Calculated properties

| Formula | Space group | Case | measured | Method | Result |
|---|---|---|---|---|---|
| YGe2TaO8 | I-4 | - | - | HSE | calculated lowest direct band-gap energy E_dir 5.238 eV; hole effective mass mh* harmonically averaged over directions 1.463 m₀ |
| K2SrTa2O7 | I4/mmm | at 9 GPa | K2SrTa2O7 (I4/mmm): optical gap = 3.8 eV (roughly, at an unstated temperature, by diffuse reflectance, on a powder) | HSE | calculated E_gap 3.58 eV |